Formula	Symmetry	Case	Theory	Remark	Highest zone-center phonon [cm⁻¹]	observed
O₆Pb₂RuZr	P4mm	-	MACE-MPA-0 (machine-learned potential)	without LO-TO splitting	717	-
WMo3Ru4	P-6m2	-	MACE-MPA-0 (machine-learned potential)	without LO-TO splitting	167	-
MgCd2HgTe4	Pm	-	PET-OMat-S (machine-learned potential)	without LO-TO splitting	237	-
trigonal Te	-	uniaxial strain ε = +1.6% along [11-20]	PET-OMAD-S+D3(BJ) (machine-learned potential)	doubtful; without LO-TO splitting	107	unstrained Te (trigonal, P3121): highest zone-centre phonon 140 cm⁻¹ (300 K, Raman scattering)
MgZnSeTe	P3m1	-	DFT (PBEsol)	without LO-TO splitting	274	-
tetragonal BaO₃Ti	-	cell parameters taken from PbTiO₃	DFT (PBEsol)	without LO-TO splitting	563	unstrained BaO3Ti (P4mm): highest zone-centre phonon 515 cm⁻¹ (single crystal, Raman)
GeO₈Zr₃	Amm2	-	MACE-MPA-0 (machine-learned potential)	without LO-TO splitting	742	-
ordered GaTe₀.₅Se₀.₅	R3m	ε_biax = -2.4% in the (0001) plane	r²SCAN+D3(BJ)	without LO-TO splitting	306	-
Ru₃W	Pmmm	-	PET-OMat-S (machine-learned potential)	without LO-TO splitting	197	-
Ga2O3	R3m	on the lattice of Al2O3	SevenNet-0 (machine-learned potential)	without LO-TO splitting	816	unstrained Ga2O3 (beta, monoclinic, C2/m): highest zone-centre phonon 767.3 cm⁻¹ (293 K, polarized micro-Raman)
BrC₂Sc₃	P-3m1	cell parameters taken from Sc₃C₂Cl	SevenNet-0 (machine-learned potential)	without LO-TO splitting	589	-
Se₂V	-	ultrathin sheet	r2SCAN meta-GGA	without LO-TO splitting	357	-
As₃Ga₂In	Imm2	uniaxial strain ε = +3% along [001]	DFT (PBE)	without LO-TO splitting	242	-
CoFeNi₂	Pmm2	-	PET-OMat-S (machine-learned potential)	without LO-TO splitting	278	-
Al₁₁RhTa₄	C222	-	MACE-MPA-0 (machine-learned potential)	without LO-TO splitting	376	-
ClKO₃ phase II	-	cell parameters taken from KO₃Br	DFT (PBEsol)	without LO-TO splitting	896	unstrained ClKO3 (P21/m): highest zone-centre phonon 982 cm⁻¹ (Raman)